Simulation summary

With LMBJ, we obtain for ordered Rb0.5Na0.5AgSe (P-3m1) an electron effective mass of 0.19 m_e.

Calculations on KRbTe (P4/nmm) with r2SCAN yield a volume of 44.6 Å³/atom.

Calculations on CuCaSi3 (I4mm) with HSE06 (remark: doubtful: it includes the strain energy of another functional's geometry) yield a formation energy of -0.21 eV/atom.

With HSE06, we obtain for mercuric fluoride (HgF2) (Pnma) a lattice constant a of 5.880 Å, a lattice constant b of 3.797 Å, a lattice constant c of 7.473 Å, a density of 9.498 g/cm³, a mean distance to the nearest neighbour of 2.265 Å and a shortest distance from F to its first shell of neighbours of 2.242 Å.

With PET-OMat-S (machine-learned potential), we obtain for SrAuIn2Ge (I4mm) (+1% uniaxial strain along [110]) a volume of 25.5 Å³/atom.

Calculations on Cd2SrGeSi (Fmm2) with PET-OMAD-S (machine-learned potential) yield a volume of 22.4 Å³/atom.

With SevenNet-l3i5 (machine-learned potential), we obtain for Au3Ag2 (C2/m) (+2.4% biaxial strain in the (001) plane) a lowest optical phonon at the zone centre (negative if imaginary) of 56.23 cm⁻¹.

Calculations on ordered Zr0.5Ti0.25Hf0.25O2 (C222) with PBEsol (remark: doubtful: two programs disagree under PBEsol) yield a mean lattice thermal conductivity at 300 K of 5.746 W/(m K) and a mean lattice thermal conductivity at 300 K with a single isotope of each element of 5.763 W/(m K).

With evGW0@r2SCAN, we obtain for In2YCsI6 (R3) a theoretical band gap of 4.09 eV.

With r2SCAN+rVV10, we obtain for Ni5CoPtMn (P4/mmm) a magnetic moment of 1.21 μB/atom.

With PBEsol, we obtain for ordered BeZnTe0.5Se1.5 (C2) a static dielectric constant of 9.6.

With LDA, we obtain for ordered CsZnAs0.5Sb0.5 (P-6m2) a volume of 31.2 Å³/atom.

Calculations on NaSe3 (Imm2) with PBEsol yield a density of states within about 0.2 eV of the Fermi level of 0.306 states/eV per atom, a mean Fermi velocity of 5.452 10⁵ m/s, a shear modulus (Hill average) of 7.33 GPa, a Young's modulus (Hill average) of 19.57 GPa, a Poisson's ratio (Hill average) of 0.336 and a longitudinal speed of sound in a polycrystal of 2.609 km/s.

Calculations on PdRb2F5 (P4/mmm) ((100)-plane biaxial strain: -2.4%) with PBEsol (remark: doubtful: the average over energy may be far from the value at the Fermi level itself, and can even change the other way) yield a density of states within about 0.2 eV of the Fermi level of 0.068 states/eV per atom.

With RS-DDH, we obtain for MgCu2SiS4 (I-42m) a theoretical smallest direct gap of 2.976 eV. In experiments on MgCu2SiS4 (Pmn21), the band gap is 3.2 eV (powder, UV/Vis/NIR diffuse reflectance).

With optB88-vdW, we obtain for NbNO (I41md) a volume of 13.4 Å³/atom. In the lab, NbNO (P21/c) shows a volume of 10.65 Å³/atom (diffraction).